Simulation summary

## rhombohedral LaGaO3 in R-3c, Sn substituting for Ga, 1 in 8
HSE06 results
computed largest gap near EF: 4.620 eV
computed ε(lowest unoccupied) − ε(highest occupied): 0.000 eV
experimental value: undoped LaGaO3 (Pnma): band gap = 4.4 eV